Debye temperature, by material and method

### orthorhombic MgSiN2
| source | value | notes |
|---|---|---|
| r²SCAN, from the elastic constants | 901 K | calculated |
| r²SCAN | 904 K | calculated |
| expt. | 900 K | polycrystal, from elastic constants |

### fluorite-type LuH2 (Fm-3m)
| source | value | notes |
|---|---|---|
| r²SCAN | 403 K | calculated |
| LDA | 387 K | calculated |
| PBE0 | 398 K | calculated |
| expt. | 361 K | - |

### scheelite-type BaMoO4
| source | value | notes |
|---|---|---|
| r²SCAN | 299 K | calculated |
| PET-OMAD-S (machine-learned potential) | 286.9 K | calculated |
| PBEsol | 294.1 K | calculated |
| expt. | 295 K | calorimetric, relaxation calorimetry at very low temperatures |

### Am (P63/mmc)
| source | value | notes |
|---|---|---|
| r²SCAN | 109 K | calculated |
| expt. | 121 K | calorimetric |

### Nb7Fe3B8 (P6/mmm)
| source | value | notes |
|---|---|---|
| r²SCAN | 726 K | calculated |
| expt. | 688 K | hexagonal Nb7Fe3B8 type, ceramic, calorimetric, relaxation calorimetry |

### TbTe3 (Cmcm)
| source | value | notes |
|---|---|---|
| r²SCAN+rVV10 | 195 K | calculated |
| expt. | 180 K | approximate value |

### HgTe (F-43m)
| source | value | notes |
|---|---|---|
| PET-MAD-S 1.6 (machine-learned potential) | 110.1 K | calculated |
| LDA | 140.5 K | calculated |
| PET-OMat-S (machine-learned potential) | 154.1 K | calculated |
| expt. | 141.5 K | - |
| expt. | 143 K | cubic |
| expt. | 141 K | sphalerite |

### orthorhombic OsB2 (Pmmn)
| source | value | notes |
|---|---|---|
| r²SCAN | 593 K | calculated |
| expt. | 550 K | orthorhombic, ceramic, calorimetric, heat capacity |
| expt. | 539 K | orthorhombic OsB2 type, calorimetric, heat capacity |

### tetragonal TlInTe2 (I4/mcm)
| source | value | notes |
|---|---|---|
| PBE | 126.3 K | calculated |
| r²SCAN | 139 K | calculated |
| PBEsol | 150.8 K | calculated |
| expt. | 148 K | TlSe type |

### Ta5GeB2 (I4/mcm)
| source | value | notes |
|---|---|---|
| r²SCAN | 461 K | calculated |
| expt. | 348 K | calorimetric, low-temperature heat capacity |

### BaPtSi3 (I4mm)
| source | value | notes |
|---|---|---|
| r²SCAN | 352 K | calculated |
| expt. | 345 K | BaNiSn3 type, resistivity, Bloch-Grüneisen fit |

### La3Pd4Ge4 (Immm)
| source | value | notes |
|---|---|---|
| r²SCAN | 241 K | calculated |
| expt. | 256 K | U3Ni4Si4-type, calorimetric, thermal relaxation calorimetry |

### 2H-TaSe2 (P63/mmc)
| source | value | notes |
|---|---|---|
| r²SCAN+rVV10 | 214 K | calculated |
| expt. | 202 K | 2H, calorimetric, specific heat |

### YPtBi (F-43m)
| source | value | notes |
|---|---|---|
| PBE | 220.5 K | calculated |
| r²SCAN | 232.9 K | calculated |
| PBEsol | 231.6 K | calculated |
| expt. | 222 K | single crystal, calorimetric, relaxation calorimetry |

### cubic BP
| source | value | notes |
|---|---|---|
| PBE | 1063 K | calculated |
| LDA | 1078 K | calculated |
| PBEsol | 1066 K | calculated |
| expt. | 985 K | - |
| expt. | 982 K | - |
| expt. | 1025 K | zincblende |

### PtHg2 (P4/mmm)
| source | value | notes |
|---|---|---|
| PBE | 155 K | calculated |
| PBEsol | 170 K | calculated |
| PBE0 | 182 K | calculated |
| expt. | 167 K | tetragonal, 199Hg Mössbauer recoil-free fraction |